| Formula | Space group | Case | Theory | Remark | Result | expt. |
|---|---|---|---|---|---|---|
| α-Y<sub>2</sub>Si<sub>2</sub>O<sub>7</sub> | P-1 | +1% uniaxial strain along [001], other dimensions held | PBEsol | without LO-TO splitting | maximum zone-center phonon frequency (no LO-TO splitting) 1011 cm⁻¹ | - |
| Mn3Ge | Pm-3m | - | PET-OMat-S (machine-learned potential) | - | bulk elastic modulus 165 GPa | Mn3Ge (hexagonal kagome, antiferromagnetic, P63/mmc): bulk modulus 65.9 GPa (single crystal, 300 K, resonant ultrasound spectroscopy) |
| Bi<sub>2</sub>ScKO<sub>6</sub> | R3 | R3 order with 100% unlike pairs | HSE06 | - | V/N 15 Å³ per atom | - |
| C<sub>14</sub>H<sub>12</sub>O<sub>8</sub>S<sub>4</sub> | P-1 | +1.2% uniaxial strain along [100] | r2SCAN | - | average electron effective mass 3.24 mₑ | - |
| Ni<sub>3</sub>PtCo<sub>2</sub> | P3m1 | -2.4% biaxial strain in the (0001) plane | MACE-MPA-0 (machine-learned potential) | - | V/N 12 Å³ per atom | - |
| CdSe | I-43m | - | evGW0@r²SCAN | - | calculated lowest direct bandgap 2.199 eV; median of the energy distribution of optical transitions 6.034 eV | CdSe (α, P63mc): band gap 1.74 eV (298 K) |
| C2HgN2Se2 | C2/m | at 2 GPa | B1WC | - | calculated lowest direct bandgap 2.996 eV | - |
| H<sub>4</sub>GeNI<sub>3</sub> | R3 | - | r²SCAN+D3(BJ) | doubtful: it relaxed to a cell whose proportions differ from the given one's by over 8% | E<sub>f</sub> -0.5 eV atom⁻¹ | - |
| GaTlF<sub>6</sub> | R-3 | - | TASK | - | average electron effective mass 0.73 mₑ | - |
| TaNb2 | Cmmm | - | SevenNet-l3i5 (machine-learned potential) | - | polycrystalline shear modulus in the Voigt-Reuss-Hill approximation 9.24 GPa; E<sub>VRH</sub> 27.25 GPa; Poisson's ratio ν<sub>H</sub> in the Hill approximation 0.475; longitudinal sound velocity v<sub>l</sub> (polycrystalline) 4.183 km s⁻¹; speed of sound (shear waves, polycrystal) 0.913 km s⁻¹; Θ<sub>D</sub> (elastic) 117.8 K | - |
| CsBrCl<sub>2</sub> | P6<sub>3</sub>/mmc | +3% biaxial strain in the (0001) plane, other dimensions held | PBE0 | - | calculated lowest direct bandgap 4.697 eV | - |
| Ga<sub>2</sub>Ag<sub>2</sub>ScSr | P-3m1 | - | PBEsol | - | wavenumber of the lowest-lying optical phonon at the Brillouin zone centre (negative if imaginary) 74.07 cm⁻¹ | - |
| Na2MgSnCl6 | R3 | - | PET-OMat-S (machine-learned potential) | without LO-TO splitting | maximum zone-center phonon frequency (no LO-TO splitting) 241 cm⁻¹ | - |
| AuIr<sub>3</sub> | P4/mmm | - | PET-OMat-S (machine-learned potential) | without LO-TO splitting | maximum zone-center phonon frequency (no LO-TO splitting) 195 cm⁻¹ | - |
| Ni<sub>6</sub>TiGe | P4/mmm | - | BLYP | - | V/N 12 Å³ per atom | - |
| A15 AuZr<sub>3</sub> | - | -3% biaxial strain in the (110) plane | PET-OMat-S (machine-learned potential) | - | elastic strain energy 23.74 meV per atom; mean biaxial stress (tension positive) -6.249 GPa | - |
| Ru<sub>2</sub>LaCP | Cmcm | - | OFR2 | - | calculated band gap 0.0 eV | - |
| Tl<sub>2</sub>PdF<sub>6</sub> | P-3m1 | - | BEEF-vdW | - | E<sub>f</sub> -1.8 eV atom⁻¹ | - |
| MgY2S3 | P-3m1 | - | r2SCAN | without LO-TO splitting | maximum zone-center phonon frequency (no LO-TO splitting) 345 cm⁻¹ | - |
| C6H12N2PdS4 | P-1 | - | r²SCAN+D3(BJ) | - | V/N 11 Å³ per atom | - |
| Bi<sub>2</sub>TiZr<sub>3</sub>La<sub>4</sub>Sb<sub>2</sub> | C2 | - | PET-OMat-S (machine-learned potential) | without LO-TO splitting | maximum zone-center phonon frequency (no LO-TO splitting) 190 cm⁻¹ | - |
| VLi<sub>3</sub>O<sub>4</sub> | I4/mmm | - | PBEsol | - | E<sub>f</sub> -2.2 eV atom⁻¹ | - |
| SnCdAg<sub>2</sub>STe<sub>3</sub> | Cc | - | PBEsol | - | polycrystalline shear modulus in the Voigt-Reuss-Hill approximation 13.65 GPa; E<sub>VRH</sub> 37.21 GPa; frequency of the highest optical mode at Γ in the computed cell 286.1 cm⁻¹; energy relative to the Cm ordering with 67% unlike pairs 0.715 meV per atom; Poisson's ratio ν<sub>H</sub> in the Hill approximation 0.363; longitudinal sound velocity v<sub>l</sub> (polycrystalline) 3.276 km s⁻¹ | - |
| MgB<sub>2</sub>Se<sub>4</sub> | I4/m | - | r2SCAN | - | V/N 21 Å³ per atom | - |
| Co<sub>2</sub>CrMgB<sub>4</sub> | Pmmm | - | rVV10 | - | E<sub>f</sub> -0.3 eV atom⁻¹ | - |
| orthorhombic benzene (C<sub>6</sub>H<sub>6</sub>) | - | +2.25% biaxial strain in the (010) plane | r²SCAN+D3(BJ) | - | a 6.748 Å; b lattice parameter 7.152 Å; c-axis lattice parameter 9.435 Å; ρ<sub>calc</sub> 1.139 g/cm³; average distance from each atom to its closest neighbor 1.083 Å; smallest first-neighbour distance of hydrogen 1.082 Å | C6H6 (Pbca): a = 6.914, b = 7.476, c = 9.563 Å (150 K, diffraction, on the paper's own axes) |
| MoPbO<sub>4</sub> | I4<sub>1</sub>/amd | - | PBEsol | - | calculated lowest direct bandgap 2.780 eV | - |
| A15 V<sub>3</sub>Si | Pm-3n | +1.5% shear strain between [110] and [001] | MACE-MPA-0 (machine-learned potential) | - | elastic strain energy 0.661 meV per atom; σ<sub>shear</sub> 1.114 GPa | - |
| MnLa<sub>2</sub>CaO<sub>6</sub> | R-3 | - | r2SCAN | - | polycrystalline shear modulus in the Voigt-Reuss-Hill approximation 54.25 GPa; E<sub>VRH</sub> 144.1 GPa; c<sub>11</sub> 241.7 GPa; c<sub>12</sub> 97.50 GPa; c<sub>13</sub> 86.15 GPa; c<sub>33</sub> 235.7 GPa | - |
| NiLiI<sub>4</sub> | P2/m | - | PBEsol+SOC | - | DOS within ~0.2 eV of E<sub>F</sub> 0.648 states/eV per atom; highest spin magnetic moment among all atomic sites 0.736 μB; maximum absolute local orbital moment 0.029 μB | - |
| Cu<sub>2</sub>Ag<sub>2</sub>O<sub>3</sub> | I4<sub>1</sub>/amd | at 3 GPa | PBEsol | doubtful | V/N 13 Å³ per atom | Cu2Ag2O3 (I41/amd) at ambient pressure: volume 13.22 Å³/atom (diffraction) |
| PdSe2 | Pa-3 | - | rVV10 | - | speed of sound (shear waves, polycrystal) 1.569 km s⁻¹; Θ<sub>D</sub> (elastic) 191.1 K | - |